Task: estimate the r2SCAN meta-GGA result for orthorhombic Mn4FePt5 intermetallic [#47].
Answer: V/N 15 Å^3/atom

In experiments on Ca2Bi (I4/mmm), the volume is 30.71 Å³/atom (diffraction).
Task: estimate the r2SCAN+rVV10 result for hexagonal Ca2Bi intermetallic [#189].
Answer: V/N 33 Å^3/atom